* Cd2P2Ra (space group I4/mmm): HSE06 calculated width of the largest electronic gap close to EF 0.951 eV, calculated gap between the highest occupied and lowest unoccupied levels 0.951 eV
* zinc-blende BeSe (space group F-43m), Ag substituting for Be, 1 in 27: DD-PBE0 calculated width of the largest electronic gap close to EF 2.552 eV, largest on-site spin moment 0.147 Bohr magnetons; vs lab value: undoped BeSe (F-43m): band gap 4.2 eV
* CsGaS3 (space group P2_1/c), neutral Ga self-interstitial, supercell size: 40 atoms: evGW@r2SCAN (remark: doubtful) calculated width of the largest electronic gap close to EF 2.314 eV; vs lab value: undoped CsGaS3 (P21/c): band gap 2.78 eV (powder, optical absorption edge)
* CaFeO5Sb (space group C2/c), neutral missing Fe atom, supercell size: 32 atoms: r²SCAN calculated width of the largest electronic gap close to EF 0.397 eV, calculated gap between the highest occupied and lowest unoccupied levels 0.199 eV
* Ba2HfSe4 (space group P2_1/m), neutral interstitial Li, supercell size: 28 atoms: HSE06 calculated width of the largest electronic gap close to EF 2.870 eV, calculated gap between the highest occupied and lowest unoccupied levels 0.000 eV
* fergusonite lanthanum niobate: TASK calculated width of the largest electronic gap close to EF 4.842 eV, calculated gap between the highest occupied and lowest unoccupied levels 4.842 eV; vs lab value: band gap 4.35 eV (monoclinic fergusonite, powder, UV-vis diffuse reflectance)
* ilmenite lithium niobate, K-for-Li substitution, 1/8 substitution: DSH calculated width of the largest electronic gap close to EF 6.764 eV, calculated gap between the highest occupied and lowest unoccupied levels 6.764 eV; vs lab value: undoped LiNbO3 (trigonal, R3c): band gap 4.0 eV
* AuLaS2 (space group Pbcm), neutral S self-interstitial, supercell size: 32 atoms: HSE06 calculated width of the largest electronic gap close to EF 1.995 eV, calculated gap between the highest occupied and lowest unoccupied levels 1.995 eV
* LiCrS2 (space group C2/m), neutral Cr-on-Li antisite, 32-atom cell: HSE06 calculated width of the largest electronic gap close to EF 1.084 eV, calculated gap between the highest occupied and lowest unoccupied levels 0.442 eV, net magnetic moment of the simulation cell (spin only) 5 Bohr magnetons, largest on-site spin moment 3.822 Bohr magnetons
* Al7As7InP (space group Cm), neutral P antisite on the As site (site 4 of 5), supercell size: 32 atoms: HSE06 calculated width of the largest electronic gap close to EF 2.010 eV, calculated gap between the highest occupied and lowest unoccupied levels 2.010 eV
* BaO4SiSr (space group P2_1/m), neutral missing Sr atom, supercell size: 28 atoms: LDA calculated width of the largest electronic gap close to EF 4.465 eV, calculated gap between the highest occupied and lowest unoccupied levels 0.000 eV
* ordered BeS0.5Se0.5 (space group I-42d): HSE06 calculated width of the largest electronic gap close to EF 3.714 eV, calculated gap between the highest occupied and lowest unoccupied levels 3.714 eV
* C2CuRb (space group P4_2/mmc), Ba-for-Rb substitution, 1/8 substitution: r²SCAN calculated width of the largest electronic gap close to EF 1.816 eV, calculated gap between the highest occupied and lowest unoccupied levels 0.000 eV
* titanite-type CaGe2O5 (space group C2/c), P-for-O substitution (site 1 of 3), 1/20 substitution: r2SCAN+rVV10 calculated width of the largest electronic gap close to EF 1.468 eV, calculated gap between the highest occupied and lowest unoccupied levels 1.468 eV
* Ba2BrInO3 (space group P4/nmm), neutral missing O atom (next to 1 In), supercell size: 28 atoms: HSE06 calculated width of the largest electronic gap close to EF 1.049 eV, calculated gap between the highest occupied and lowest unoccupied levels 1.049 eV
* Al2GaP3 (space group P31m), Sn-for-Ga substitution, 1/6 substitution: HSE06 calculated width of the largest electronic gap close to EF 2.017 eV, calculated gap between the highest occupied and lowest unoccupied levels 0.000 eV
* O6Ta2V (space group P4_2/mnm): r2SCANh (remark: not the ground state) calculated width of the largest electronic gap close to EF 1.156 eV, calculated gap between the highest occupied and lowest unoccupied levels 1.156 eV, largest on-site spin moment 2.308 Bohr magnetons
* In2P2Ra (space group P6_3/mmc), Cd-for-In substitution, 1/12 substitution: HSE06 calculated width of the largest electronic gap close to EF 0.239 eV, calculated gap between the highest occupied and lowest unoccupied levels 0.000 eV
* In6NP5 (space group Pmm2), neutral N self-interstitial, supercell size: 24 atoms: HSE06 calculated width of the largest electronic gap close to EF 0.373 eV, calculated gap between the highest occupied and lowest unoccupied levels 0.373 eV, net magnetic moment of the simulation cell (spin only) 1 Bohr magnetons, largest on-site spin moment 0.230 Bohr magnetons
* BrEu2H3 (space group P-3m1), neutral interstitial He, supercell size: 24 atoms: HSE06 calculated width of the largest electronic gap close to EF 1.015 eV, calculated gap between the highest occupied and lowest unoccupied levels 1.015 eV, net magnetic moment of the simulation cell (spin only) 56 Bohr magnetons, largest on-site spin moment 6.712 Bohr magnetons
* ZnTe (zinc telluride) (space group F-43m), P-for-Zn substitution, 1/16 substitution: HSE12s (remark: doubtful: the cell's symmetry or starting geometry may have kept it from a lower structure) calculated width of the largest electronic gap close to EF 0.538 eV; vs lab value: undoped ZnTe (F-43m): band gap 2.39 eV (2 K)
* PRbZn (space group P6_3/mmc): r²SCAN calculated width of the largest electronic gap close to EF 1.101 eV, calculated gap between the highest occupied and lowest unoccupied levels 1.101 eV
* Sr2MgZnBi4 (space group C2), neutral Mg vacancy, 32-atom cell: r2SCANh+SOC (remark: doubtful) calculated width of the largest electronic gap close to EF 0.230 eV, calculated gap between the highest occupied and lowest unoccupied levels 0.000 eV
* In2N7Sc2Y3 (space group Imm2), neutral interstitial O, supercell size: 28 atoms: RS-DDH calculated width of the largest electronic gap close to EF 2.131 eV, calculated gap between the highest occupied and lowest unoccupied levels 2.131 eV
* A-type lanthanum oxide, Si-for-O substitution (6-fold site), 1/18 substitution: HSE06 (remark: doubtful) calculated width of the largest electronic gap close to EF 1.087 eV; vs lab value: undoped La2O3 (P-3m1): band gap 5.4 eV (single crystal, optical absorption edge)
* LiBaOH (space group P4/nmm), neutral O vacancy, 32-atom cell: r2SCAN+D3(BJ) calculated width of the largest electronic gap close to EF 2.475 eV, calculated gap between the highest occupied and lowest unoccupied levels 0.000 eV
* AgCuGaInSe4 (space group I-4), Tl-for-In substitution, 1/4 substitution: PBE0 calculated width of the largest electronic gap close to EF 1.326 eV, calculated gap between the highest occupied and lowest unoccupied levels 1.326 eV
* kesterite copper zinc germanium sulfide (space group I-4), Sc-for-Zn substitution, 1/5 substitution: HSE06 calculated width of the largest electronic gap close to EF 1.609 eV, net magnetic moment of the simulation cell (spin only) 0.994 Bohr magnetons, largest on-site spin moment 0.433 Bohr magnetons; vs lab value: undoped Cu2ZnGeS4 (I-4): band gap 2.25 eV (single crystal, spectroscopic ellipsometry at room temperature)
* Cd2MgS3 (space group Immm): HSE06 calculated width of the largest electronic gap close to EF 1.655 eV, calculated gap between the highest occupied and lowest unoccupied levels 1.655 eV
* Fe2P2O7 (ferrous pyrophosphate) (space group C2/m): SCAN0 (remark: doubtful) calculated width of the largest electronic gap close to EF 5.252 eV
* Ga7AlSe7S (space group P3m1), neutral Ga-on-Se antisite (site 6 of 7), 48-atom cell: rVV10 (remark: doubtful: the moment doesn't fit the electron count, so bands are partly filled on this k-mesh) calculated width of the largest electronic gap close to EF 0.225 eV, calculated gap between the highest occupied and lowest unoccupied levels 0.000 eV
* ordered Ga0.125Al0.875P (space group P-42m): DD-r2SCANH calculated width of the largest electronic gap close to EF 2.542 eV, calculated gap between the highest occupied and lowest unoccupied levels 2.542 eV